DFT results

## Tl2VCS(11-20) slab (No. 187), film 3.4 angstroms in thickness
r2SCAN+rVV10 results
conduction band minimum below the vacuum level: 3.1 eV

## ordered As2Se2.5S0.5, 2D form
PBE results
conduction band minimum below the vacuum level: 3.7 eV

## FeOCl-type TiNBr, 2D form, layer count 1
HSE06 results
conduction band minimum below the vacuum level: 5.3 eV

## β-GaSe (P63/mmc), sheet, 4 layers
LDA results
conduction band minimum below the vacuum level: 4.3 eV
expt.: GaSe (phase not stated): electron affinity 3.35 eV

## CrCl3, 2D form
HSE06 results
conduction band minimum below the vacuum level: 4.3 eV

## Li3AgCl3Br(100) slab (No. 107), film 12.9 angstroms in thickness
HSE06@PBE results
conduction band minimum below the vacuum level: 2.8 eV

## Ga2AlSb3 (P3m1), (11-20) surface, 6.6 Å film
r2SCAN results
conduction band minimum below the vacuum level: 4.7 eV

## ordered Sn0.5Ge0.5Se (No. 11), 2D form, layer count 1
HSE06@PBE results
remark: doubtful
conduction band minimum below the vacuum level: 3.1 eV

## 2H-WTe2 (No. 194), 2D form, layer count 1
PBE0@PBE results
conduction band minimum below the vacuum level: 2.9 eV

## Hg2AsI(11-20) slab (No. 160), film 4.4 angstroms in thickness
LDA results
conduction band minimum below the vacuum level: 3.8 eV

## molybdomenite (PbSeO3), 2D form, layer count 1
r2SCAN+rVV10 results
conduction band minimum below the vacuum level: 1.9 eV

## CsPbBr3(100) slab (No. 140), film 4.1 angstroms in thickness
PBEsol results
conduction band minimum below the vacuum level: 4.0 eV

## In2PAs (R3m), (11-20) surface, 4.3 Å film
PBE results
conduction band minimum below the vacuum level: 3.6 eV

## MgSbSe3 (No. 148), 2D form, layer count 1
PBE+D3 results
conduction band minimum below the vacuum level: 4.9 eV

## orthorhombic SnSe (No. 62), 2D form, layer count 1
rev-vdW-DF2 results
conduction band minimum below the vacuum level: 3.6 eV
expt.: SnSe (orthorhombic (GeS-type, Pnma)): electron affinity 4.03 eV ((100) face, photoemission plus optical absorption)

## Mg3Zn2O5 (Immm), (001) surface, 7.5 Å film
PBEsol+D3(BJ) results
conduction band minimum below the vacuum level: 3.2 eV

## InSb3Se2Te4 (No. 6), 2D form, 2 layers thick
r2SCAN+D4 results
remark: doubtful
conduction band minimum below the vacuum level: 4.4 eV

## ScGaAlN3(110) slab (No. 107), film 6.5 angstroms in thickness
PBE results
conduction band minimum below the vacuum level: 2.6 eV

## SnGe3 (P3m1), (11-20) surface, 4.2 Å film, hydrogen-capped
LDA results
conduction band minimum below the vacuum level: 2.8 eV

## α-SnO (No. 129), 2D form, 3 layers thick
PBEsol results
conduction band minimum below the vacuum level: 3.8 eV
expt.: SnO (P4/nmm): electron affinity 3.8 eV (printed film about 4 nm thick, UPS)

## ordered ZnSe0.5Te0.5(11-20) slab (No. 156), film 4.2 angstroms in thickness
PBE+D3(BJ) results
conduction band minimum below the vacuum level: 3.1 eV

## CdSnAs2(11-20) slab (No. 166), film 4.0 angstroms in thickness
RPBE results
conduction band minimum below the vacuum level: 3.7 eV
expt.: CdSnAs2 (I-42d): electron affinity 4.9 eV

## α-quartz SiO2(0001) slab, film 9.1 angstroms in thickness
PBEsol results
conduction band minimum below the vacuum level: 4.7 eV
expt.: SiO2 (phase not stated): electron affinity 0.9 eV

## In4Ga2Se5S (No. 8), 2D form, layer count 1
PBE+D3(BJ) results
remark: doubtful
conduction band minimum below the vacuum level: 4.3 eV